DFT results

1. Sr2BiVO6 (No. 36): r²SCAN stabilization energy due to electron self-trapping 0.92 eV, electron polaron level depth (E_CBM − ε_pol) 1.95 eV, small electron polaron binding energy on a metal or metalloid site 0.92 eV
2. barite-type PbSO4: r²SCAN electronic dielectric permittivity εel (r2SCAN meta-GGA) 3.52
3. Ca3Y2Hf7Al2Te5 (I4/mmm): GGA-PBEsol heat of formation -0.9 eV atom⁻¹
4. Ba8As3Te3 (R3): r²SCAN V/N 38 Å³ per atom
5. Lu2C (No. 136): r²SCAN+D4 (remark: with most of the surface rearranged) elongation of the crystal's equilibrium form 1.44, flatness of the equilibrium crystal shape 1, fraction of the Wulff shape covered by the predominant {hkl} family 36 %, Wulff-averaged surface energy 1.33 J/m2, energy of formation for a particle 5 nanometres in size -0.175 eV atom⁻¹, degree of sphericity of the equilibrium crystal habit 0.94
6. Cu5InSi2Se8 (No. 1): r²SCANh theoretical E_gap with SO coupling 0.65 eV, crystal density 5.37 g/cc, decomposition energy ΔEd (compound minus competing phases) 33 meV per atom
7. Li2CuPS4 (No. 82): r²SCAN crystal density 2.64 g/cc, decomposition energy ΔEd (compound minus competing phases) 4 meV per atom, cohesive energy of the solid 3.62 eV atom⁻¹
8. Ni6Zn2C (No. 123): r²SCAN crystal density 8.61 g/cc, decomposition energy ΔEd (compound minus competing phases) 63 meV per atom, cohesive energy of the solid 4.38 eV atom⁻¹, density of states at the Fermi level 0.18 per eV per atom
9. Np2P2H (Ibam): r²SCAN theoretical band-gap energy 0.0 eV
10. Ir2Si3S3 (No. 148): r²SCAN+rVV10 magnetic moment 0.0 μB/atom
11. LiCu3(100) (No. 221): r²SCAN surface energy γ 1.3 J/m2
12. Ca3N2 (No. 2): r²SCAN heat of formation -0.9 eV atom⁻¹ [experiment: Ca3N2 (Ia-3): formation enthalpy = -439 kJ/mol (by oxide melt drop solution calorimetry)]